Simulation summary

Within DFT-r2SCAN, AsF3 (P63/mmc) is found to have a hole mass (harmonic mean over directions) of 1.377 m_e and a median energy of the optical transitions of 6.909 eV.
AgRbC2N2 (R-3m) was studied in DFT-r2SCAN, where its hole mass (harmonic mean over directions) equals 3.424 m_e and its median energy of the optical transitions equals 9.157 eV.
C22H2F10O2Se3 (P-1) was studied in rVV10 (remark: doubtful), where its hole mass (harmonic mean over directions) equals 6.810 m_e.
Within SOGGA11, Ruddlesden-Popper Sr2TiO4 (I4/mmm) is found to have a hole mass (harmonic mean over directions) of 1.808 m_e.
C32H30O8S2 (P-1) (at 0.5 GPa) was studied in r²SCAN+D3(BJ), where its hole mass (harmonic mean over directions) equals 5.321 m_e.
Within GFN1-xTB (tight binding), WSe2 (P-6m2) (at 2 GPa) is found to have a hole mass (harmonic mean over directions) of 0.792 m_e. In the lab, WSe2 (monolayer, P63/mmc) shows a hole mass of 0.45 m_e (monolayer, temperature dependence of Shubnikov-de Haas oscillation amplitude).
Al2BaO4 (P6322) ((0001)-plane biaxial strain: +2.4%, cell clamped out of plane) was studied in optPBE-vdW (remark: doubtful), where its hole mass (harmonic mean over directions) equals 2.866 m_e.
Within DFT-PBEsol, LuSc2InN4 (P2/m) is found to have a hole mass (harmonic mean over directions) of 0.345 m_e, a shear modulus (Hill average) of 132.6 GPa, a Young's modulus (Hill average) of 324.5 GPa, a Poisson's ratio (Hill average) of 0.224 and a longitudinal speed of sound in a polycrystal of 7.042 km/s.
ZnBaS2O8 (P-3) was studied in DFT-r2SCAN, where its hole mass (harmonic mean over directions) equals 1.840 m_e.
Within PBEsol+SOC, LaSb2O4Cl (P4/mmm) is found to have a hole mass (harmonic mean over directions) of 0.745 m_e.
Within DFT-r2SCAN, Bi2CdBa2 (Cmc21) is found to have a hole mass (harmonic mean over directions) of 0.161 m_e.
Cd2AuAg3O8 (P-1) (under biaxial strain of -2.4% in the (010) plane) was studied in DFT-PBEsol (remark: doubtful), where its hole mass (harmonic mean over directions) equals 2.659 m_e.
fergusonite LuNbO4 (C2/c) was studied in HLE17, where its hole mass (harmonic mean over directions) equals 2.168 m_e.
Within r²SCAN+D3(BJ), C6H2F4O2 (P21/c) (under biaxial strain of +3% in the (010) plane) (remark: doubtful) is found to have a hole mass (harmonic mean over directions) of 8.179 m_e.
Within r²SCAN+D3(BJ), monoclinic CBr4 (at 8 GPa) (remark: doubtful) is found to have a hole mass (harmonic mean over directions) of 0.964 m_e.
Within DFT (LDA), CdS (R3m) (-1.5% axial strain in the [1-100] direction) is found to have a hole mass (harmonic mean over directions) of 0.322 m_e, an energy relative to the unstrained cell of 0.817 meV/atom and a uniaxial stress, positive in tension of -0.722 GPa. Measurements on unstrained CdS (phase not stated) find a hole mass of 0.8 m_e (weighted average).
C4H8N3O4P (P1) (at 3 GPa) was studied in r²SCAN+D3(BJ) (remark: doubtful), where its hole mass (harmonic mean over directions) equals 3.432 m_e.
Within r²SCAN+rVV10, WCl6 (R-3) (at 3 GPa) is found to have a hole mass (harmonic mean over directions) of 0.748 m_e.
Within DFT-r2SCAN, HfLaNO2 (Imma) (at 2.5 GPa) is found to have a hole mass (harmonic mean over directions) of 0.529 m_e.
Within r²SCAN+rVV10, Mo2W2Se3Te5 (P3m1) ((0001)-plane biaxial strain: -4.5%, cell clamped out of plane) is found to have a hole mass (harmonic mean over directions) of 0.564 m_e, an energy relative to the unstrained cell of 62.62 meV/atom and a mean in-plane stress, positive in tension of -10.27 GPa.
Within DFT-PBEsol, Cd2Mg6S5Te3 (P3m1) (-0.5% biaxial strain in the (0001) plane) is found to have a hole mass (harmonic mean over directions) of 0.324 m_e, an energy relative to the unstrained cell of 0.389 meV/atom and a mean in-plane stress, positive in tension of -0.410 GPa.
Within DFT-PBEsol, Zn2SnCd2Te5 (Cm) (ordering with Cm symmetry, 53% of pairs unlike) (remark: doubtful) is found to have a hole mass (harmonic mean over directions) of 1.189 m_e.
Within AK13, SnGeS2Se2 (Cm) (remark: doubtful) is found to have a hole mass (harmonic mean over directions) of 0.890 m_e.
Al4AsSb3 (I-42m) was studied in DFT-r2SCAN, where its hole mass (harmonic mean over directions) equals 0.213 m_e, its shear modulus (Hill average) equals 35.05 GPa, its Young's modulus (Hill average) equals 88.06 GPa, its elastic constant C11 equals 92.81 GPa and its elastic constant C12 equals 43.82 GPa.